DFT results

[SevenNet-l3i5 (machine-learned potential)] Al3N8Nb3 [P-6]: volume = 14.4 Å³ per atom
[PET-OMat-S (machine-learned potential)] CHfN2Zr2 [P-3m1]: volume = 12.3 Å³ per atom
[PBE] Ge4Pb3Pd8Sn [Cm]: volume = 19.3 Å³ per atom
[PBEsol] GaInN2 [P-4m2]: volume = 13.3 Å³ per atom
[PET-OMAD-S (machine-learned potential)] Si2CSn [Cm]: volume = 17.4 Å³ per atom
[PET-MAD-S 1.6 (machine-learned potential)] Al4CuRu [I422]: volume = 16.2 Å³ per atom
[SevenNet-0 (machine-learned potential)] monoclinic Li2ZrO3 [C2/c]: volume = 10.5 Å³ per atom
[PBEsol] AlGa2P3 [Cmc21]: volume = 20.6 Å³ per atom
[GFN1-xTB (tight binding)] CGeSi2 [P-4m2]: volume = 16.3 Å³ per atom
[r2SCAN] Ag9AuBiIn [Amm2]: volume = 18.8 Å³ per atom
[r2SCAN] Mo2O12TeW [P4]: volume = 13.2 Å³ per atom
[PBEsol] HfTiO4 [C2/m]: volume = 12.5 Å³ per atom
[PBE] Cd2Mg2O5SZn2 [Cm]: volume = 15.1 Å³ per atom
[MACE-MPA-0 (machine-learned potential)] beta-tin Ge [I41/amd]: volume = 19.6 Å³ per atom [observed: Ge (Fd-3m): volume = 22.64 Å³/atom (298 K, diffraction)]
[PBE] NbTa3 [Fm-3m]: volume = 18.2 Å³ per atom
[SevenNet-l3i5 (machine-learned potential)] F4FeMg [Cmmm]: volume = 12.0 Å³ per atom
[PET-OMAD-S+D3(BJ) (machine-learned potential)] InLi3NaO6V [P1]: volume = 11.7 Å³ per atom
[PBE] Sn2GeCSi4O16 [C2]: volume = 14.7 Å³ per atom
[r2SCAN] Al5As3InP3 [Cm]: volume = 22.5 Å³ per atom
[PBEsol] GdN3Y2 [P-3m1]: volume = 14.5 Å³ per atom
[PBE] CdTe2Zn [Pmn21]: volume = 32.8 Å³ per atom
[SevenNet-l3i5 (machine-learned potential)] Cd2F6Sn [I4/mmm]: volume = 14.7 Å³ per atom
[PBE] CdSe3Zn2 [P3m1]: volume = 25.6 Å³ per atom
[LDA] HfN2W [P-6m2]: volume = 10.6 Å³ per atom
[PBEsol] CoPdNi [P3m1]: volume = 12.0 Å³ per atom
[PBE] AsPTa2 [Pc]: volume = 16.8 Å³ per atom
[PET-MAD-S 1.6 (machine-learned potential)] thortveitite-type O7V2Zn2: volume = 12.1 Å³ per atom [observed: volume = 12.71 Å³/atom (diffraction)]
[MEAM (force field)] CoFe4 [I4/m]: volume = 11.7 Å³ per atom
[PBE] monoclinic Cu2GeS3: volume = 18.9 Å³ per atom
[SevenNet-0 (machine-learned potential)] AgKNa2O6Ti2 [C2]: volume = 14.4 Å³ per atom
[MACE-MPA-0 (machine-learned potential)] stishovite (SiO2) [P42/mnm]: volume = 8.1 Å³ per atom [observed: volume = 7.75 Å³/atom (diffraction)]
[PBE] HfSi2Ti [P21/m]: volume = 16.2 Å³ per atom